DFT results

## BiScO3 (space group R-3c)
PBEsol results
volume: 13.0 Å^3/atom
expt.: BiScO3 (C2): volume 13.73 Å³/atom (diffraction)

## FeNiB (space group Ima2), +3.6% biaxial strain in the (001) plane
LDA (VWN) results
DOS within ~0.2 eV of E_F: 0.798 states/eV per atom
spin polarisation in the vicinity of the Fermi level: -36.07 %
largest local magnetic moment (spin contribution): 1.768 Bohr magnetons